Simulation summary

Within EAM (force field), AuAgPt6 [P4/mmm] (1:1 superlattice) is found to have a bulk modulus K of 254 GPa.
ordered HfFeIrAl0.5Ga0.5 [P-4m2] (1:1 superlattice) was studied in PET-OMat-S (machine-learned potential), where its bulk modulus K equals 192 GPa.
Within PET-OMat-S (machine-learned potential), V10PtRh [Pmma] (2 + 2 superlattice) is found to have a bulk modulus K of 199 GPa.
Measurements on DyH3 (P-3c1) find a bulk modulus of 82 GPa (compression in silicone oil). Within MACE-MPA-0 (machine-learned potential), DyH3 [P63/mmc] is found to have a bulk modulus K of 96 GPa.
Sn4CuNi [P4/mmm] was studied in MACE-MPA-0 (machine-learned potential), where its bulk modulus K equals 69 GPa.
LuHfMnNi2 [Pmmn] (2 + 2 superlattice) was studied in PET-OMat-S (machine-learned potential), where its bulk modulus K equals 102 GPa.
Cu2MoTaTi2 [P4mm] (1:1 superlattice) was studied in EAM (force field), where its bulk modulus K equals 125 GPa.
Cu6CrHf [P4/mmm] (1:1 superlattice) was studied in PET-OMat-S (machine-learned potential), where its bulk modulus K equals 118 GPa.
Within PET-OMAD-S (machine-learned potential), Cd2SeS [P3m1] (3 + 3 superlattice) is found to have a bulk modulus K of 55 GPa.
Within PBEsol, Os2Y [Fd-3m] is found to have a bulk modulus K of 228 GPa.
Within LDA, ordered HgSe0.5S0.5 [P-4m2] (1:1 superlattice) is found to have a bulk modulus K of 62 GPa.
Within MACE-MPA-0 (machine-learned potential), GaAuCu2Se2S2 [P-42m] (2:2 superlattice) is found to have a bulk modulus K of 63 GPa.